vdW-DF-cx run on cubic barium titanium oxide (Pm-3m), +0.5% uniaxial strain along [110] finished: electron effective mass m* = 0.57 m_0; vs measured: unstrained BaTiO3 (phase not stated): electron mass 10 m_e (smallest effective mass, slightly oxygen-deficient)
DFT-PBEsol run on Fe4Zr3Sb2 (P-62m), +4.5% uniaxial strain along [11-20], other dimensions held finished: E(ε) − E(0) = 20.47 meV atom⁻¹, axial stress under uniaxial loading (tensile positive) = 8.800 GPa
PET-OMat-S (machine-learned potential) run on FeBi2ScO6 (R3) finished: elastic modulus C44 = 45.05 GPa, ν_VRH = 0.297, polycrystalline longitudinal sound velocity = 4.703 km/s, shear sound speed (polycrystalline) = 2.527 km/s, θD^el = 353.1 K
rSCAN run on Pt2Ga (P-62m) finished: V/N = 14.9 Å3/atom; vs measured: Pt2Ga (Pmma): volume 14.74 Å³/atom (diffraction)
DFT-PBE run on HgCd2S2Te (P3m1) finished: bulk modulus K = 45 GPa
DFT-PBEsol run on Ti2LaCsSe6 (P-6m2) finished: average DOS within approximately ±0.2 eV of the Fermi level = 0.364 states/eV per atom
DFT (LDA) run on AuCo3 (Pm-3m) finished: formation energy per atom = 0.20 eV atom⁻¹
DFT-r2SCAN run on Mg3Sn2As2O2 (I4/mmm) finished: formation energy per atom = -0.98 eV atom⁻¹
SevenNet-0 (machine-learned potential) run on mercury thiogallate (I-4), at 2 GPa finished: V/N = 22.6 Å3/atom; vs measured: HgGa2S4 (I-4) at ambient pressure: volume 22.21 Å³/atom (diffraction)
DFT-PBEsol run on hcp hafnium (P63/mmc) finished: average DOS within approximately ±0.2 eV of the Fermi level = 0.794 states/eV per atom, mean Fermi velocity ⟨vF⟩ = 3.542 10⁵ m/s, direction-averaged Drude plasma frequency = 4.255 eV, bare in-plane plasma frequency ωp,ab = 4.172 eV, intraband plasma energy for polarisation parallel to the c axis = 4.418 eV, product of resistivity and electron mean free path, averaged over directions = 13.59 10⁻¹⁶ Ω m²
PET-OMAD-S (machine-learned potential) run on K2TaCl6 (Fm-3m), at 0.5 GPa finished: V/N = 25.3 Å3/atom; vs measured: K2TaCl6 (Fm-3m) at ambient pressure: volume 27.72 Å³/atom (293 K, diffraction)
DFT-r2SCAN run on AlSc4N5 (I4/mmm), at 10 GPa finished: V/N = 10.4 Å3/atom